Calculated properties

Calculations on Ge1 S1 Se1 (P-3m1, No. 164) with r2SCAN+rVV10 yield a N(E) within ~0.2 eV of EF of 0.130 states/eV per atom.
Calculations on B2 Ca1 Li4 O6 (Pnnm, No. 58) (+1.5% biaxial strain in the (100) plane) with PET-MAD-S 1.6 (machine-learned potential) yield an average volume per atom of 10 Å³/atom.
With DFT (r2SCAN), we obtain for Ga7SbAs8 (Pm) an average volume per atom of 24 Å³/atom.
Calculations on Au1 Cu2 In2 Ni1 (P3m1, No. 156) with BLYP yield an enthalpy of formation of 0.0 eV per atom.
With DFT (PBE), we obtain for Ge5 Sn3 (Pm, No. 6) (+1% biaxial strain in the (001) plane, other dimensions held) a N(E) within ~0.2 eV of EF of 0.114 states/eV per atom.
Calculations on Cu2 Ga1 O4 Sc1 (P-3m1, No. 164) (+3% biaxial strain in the (0001) plane, other dimensions held) with DFT (PBEsol) (remark: doubtful) yield a direction-averaged hole mass mh (harmonic mean) of 2.782 mₑ.
With MACE-MPA-0 (machine-learned potential), we obtain for In1 N5 Sc2 Y2 (I4mm, No. 107) (+2% biaxial strain in the (001) plane) an average volume per atom of 14 Å³/atom.
Calculations on C1 O6 Si1 Sn1 (P2, No. 3) with DFT (LDA) yield a mean C-site bond distance (CN = 4) of 1.372 Å.
With DFT (r2SCAN), we obtain for N5 Nb3 Ti2 (C2/m, No. 12) (-1% uniaxial strain along [100]) a unit cell dimension a of 10.19 Å, a b lattice parameter of 3.056 Å, a unit-cell parameter c of 7.560 Å, a theoretical density of 7.216 g/cm3, an average nearest-neighbor distance of 2.135 Å and a distance from niobium to the closest atom in its first coordination shell of 2.169 Å.
Calculations on C2 N3 Nb5 (R-3m, No. 166) with DFT (PBE) yield an enthalpy of formation of -0.8 eV per atom.
With DFT (r2SCAN), we obtain for TiTa2NbN4 (P2/m) a N(E) within ~0.2 eV of EF of 0.426 states/eV per atom.
Calculations on rock-salt vanadium carbide (Fm-3m, No. 225) with DFT (PBE) yield a unit cell dimension a of 4.158 Å, a theoretical density of 5.818 g/cm3 and an average nearest-neighbor distance of 2.079 Å. In experiments on VC (Fm-3m), a = 4.136 Å (rock salt) and the density is 5.77 g/cm³ (face-centred cubic).
Calculations on Al2 C1 N1 Zr4 (P-3m1, No. 164) (-4.5% uniaxial strain along [11-20], other dimensions held) with PET-OMat-S (machine-learned potential) yield a ΔE vs. the undeformed cell of 27.18 meV atom⁻¹ and a uniaxial normal stress (compression negative) of -11.80 GPa.
Calculations on sphalerite zinc telluride with DFT (PBEsol) yield a unit cell dimension a of 6.066 Å, a theoretical density of 5.743 g/cm3, an average nearest-neighbor distance of 2.627 Å, a distance from zinc to the closest atom in its first coordination shell of 2.627 Å and a longest Zn–X distance (X = first-shell neighbor) of 2.627 Å. Experimentally, ZnTe (F-43m) has a = 6.101 Å and a density of 5.65 g/cm³ (zincblende, 300 K).
Calculations on Bi7 Pt4 Sb1 (R3, No. 146) with DFT (PBE) yield a N(E) within ~0.4 eV of EF of 0.342 states/eV per atom.
With DFT (PBE), we obtain for Co4 Ga1 In1 (P-6m2, No. 187) (remark: doubtful: it includes the strain energy of another functional's geometry) an enthalpy of formation of 0.2 eV per atom.
Calculations on Ge2 O6 Sn1 Ti1 (Amm2, No. 38) with DFT (PBE) yield an average volume per atom of 13 Å³/atom.
With DFT (PBE), we obtain for O8 Ti2 W1 Zr1 (Pmmm, No. 47) an enthalpy of formation of -2.7 eV per atom.
Calculations on TiSiO4 (F-43m) with DFT (PBE) yield a lowest optical-branch frequency at the BZ center (negative for an imaginary mode) of 35.05 cm-1.
Calculations on Mo1 O6 W1 (P4/mmm, No. 123) (at 8 GPa) with DFT (r2SCAN) yield an average volume per atom of 13 Å³/atom.
Calculations on Ir1 Si4 Ti3 (Pm, No. 6) (-1% uniaxial strain along [001]) with DFT (LDA) yield a N(E) within ~0.2 eV of EF of 0.539 states/eV per atom, a ΔE vs. the undeformed cell of 0.589 meV atom⁻¹ and a uniaxial normal stress (compression negative) of -1.382 GPa.
Calculations on Ge1 N8 Si4 Sn1 (Pm, No. 6) (-3% biaxial strain in the (001) plane, other dimensions held) with DFT (PBE) (remark: doubtful) yield a direction-averaged hole mass mh (harmonic mean) of 1.691 mₑ and a ΔE vs. the undeformed cell of 28.22 meV atom⁻¹.
Calculations on Nb1 O6 Ru1 Sr2 (P4/mcc, No. 124) with SevenNet-0 (machine-learned potential) yield an average volume per atom of 13 Å³/atom.
With DFT (PBEsol), we obtain for Cl1 N1 Zn2 (P-4m2, No. 115) (on the lattice of Mn2NCl) an average nearest-neighbor distance of 2.007 Å and a mean Zn-site bond distance (CN = 2) of 1.866 Å.
With DFT (PBEsol), we obtain for Cu1 Mo1 (R-3m, No. 166) an average volume per atom of 14 Å³/atom.
With DFT (LDA), we obtain for O6 Pb1 Sr2 Ti1 (Fm-3m, No. 225) an electron effective mass of 0.37 mₑ.
Calculations on wurtzite CdTe (P63mc) with DFT (PBE) yield a unit cell dimension a of 4.675 Å, a unit-cell parameter c of 7.666 Å, a theoretical density of 5.493 g/cm3, an average nearest-neighbor distance of 2.866 Å, a distance from tellurium to the closest atom in its first coordination shell of 2.866 Å and a longest Te–X distance (X = first-shell neighbor) of 2.871 Å. Experiment gives it a = 4.57, c = 7.47 Å and a density of 5.9 g/cm³ (wurtzite, 300 K).
With DFT (PBE), we obtain for Ag1 Co1 Si2 (Pmn21, No. 31) a theoretical density of 6.077 g/cm3, an average nearest-neighbor distance of 2.353 Å, a unit cell dimension a of 2.866 Å, a b lattice parameter of 6.500 Å, a unit-cell parameter c of 6.542 Å and a mean first-shell distance at the Si site of 2.270 Å.
Calculations on YNbO4 (P-4m2) (at 20 GPa) with DFT (r2SCAN) yield a unit cell dimension a of 3.488 Å, a unit-cell parameter c of 5.169 Å, a theoretical density of 6.490 g/cm3, an average nearest-neighbor distance of 2.081 Å, a distance from niobium to the closest atom in its first coordination shell of 2.013 Å and a longest Nb–X distance (X = first-shell neighbor) of 2.013 Å. Experiment gives YNbO4 (C2/c) at ambient pressure a density of 5.52 g/cm³.
Calculations on AlGa4P3As2 (R3m) with PET-OMat-S (machine-learned potential) yield a compression modulus of 70 GPa.
With DFT (PBE), we obtain for PbGe (F-43m) (on the lattice of PbSn) a N(E) within ~0.2 eV of EF of 0.317 states/eV per atom, an average electron speed at the Fermi level of 6.799 10⁵ m/s, an arithmetic mean of the Voigt and Reuss shear moduli of 13.11 GPa, an aggregate Young's modulus Y (VRH) of 29.47 GPa, a single-crystal elastic constant C11 of 26.80 GPa and a single-crystal elastic constant C12 of 6.17 GPa.
Calculations on ZrNbIr2 (Amm2) with BLYP yield an average volume per atom of 18 Å³/atom.